Calculated properties

Crystal & Symmetry & System & Method & Remark & Result & expt. \\
\hline
SrAu2SiSe4 & I222 & (010) surface, 19.3 Å film & hybrid DFT (HSE06) & - & surface energy σ 0.35 J/m² & - \\
Hg3Zn2Te5 & Cm & Se substituting for Te (site 4 of 5), 1 in 15 & SevenNet-0 (machine-learned potential) & - & ΔE_sub -0.09 eV & - \\
ordered LiBaP0.5Sb0.5 & #187 & V(Sb)^{0} defect, supercell of 24 atoms & hybrid DFT (HSE06) & - & theoretical maximum bandgap in the neighbourhood of the Fermi energy 0.807 eV; theoretical occupied-unoccupied gap 0.000 eV & - \\
Ag4Zn3 & I4/mmm & (100) surface, 7.6 Å film & hybrid DFT (HSE06) & - & WF 3.96 eV & - \\
Ca3N2(100) & #12 & t_film = 12.1 Å & hybrid DFT (HSE06) & - & theoretical band gap 1.14 eV & bulk Ca3N2 (α, anti-bixbyite, Ia-3): band gap = 1.55 eV \\
LiZnPO4 & #82 & - & optB88-vdW & - & electron band mass 0.53 m0 & - \\
BaMn2C2 & I4/mmm & - & PBEsol+DMFT & - & theoretical band gap 0.00 eV & - \\
Sr2CoGe2O7 & P-421m & - & r2SCAN+rVV10 & - & maximum atom-resolved spin moment 2.537 μB & ordered moment = 2.81 μB (for Co, 2.5 K, neutron powder diffraction) \\
RhCo4Pt3 & #12 & - & GAM & - & net spin moment 1.21 Bohr magnetons per atom & - \\
ordered In0.5Al0.5P0.25Sb0.25As0.5 & #35 & - & MACE-MPA-0 (machine-learned potential) & - & E_f -0.29 eV atom⁻¹ & - \\
SrMgPdAg(11-20) & #160 & t_film = 11.5 Å & DFT (PBEsol) & - & surface energy σ 0.87 J/m² & - \\
beta-Nb2C & - & Sn(Nb) defect, substitution level 1/18 & DFT (PBEsol) & - & ΔE_sub 3.03 eV & - \\
Rh5Pt3(110) & #123 & t_film = 5.7 Å & DFT (r2SCAN) & doubtful & DOS within ~0.2 eV of EF 1.490 states/eV per atom & - \\
ordered Ga2Te2.5Se0.5 & #1 & - & WC & doubtful: it includes the strain energy of another functional's geometry & energy relative to the composition-weighted average of Ga2Se3 and Ga2Te3 in their Cc forms 7.495 meV atom⁻¹ & - \\
SiTe & - & Ga(Si) defect in a sheet, substitution level 1/18 & r2SCAN+D3(BJ)-ATM & doubtful & ΔE_sub -0.56 eV & - \\
Pt6PdNi8 & #12 & V(Pt)^{0} defect (site 2 of 2), supercell size: 30 atoms, reference: pure elements & PET-OMat-S (machine-learned potential) & - & ΔEf 1.44 eV & - \\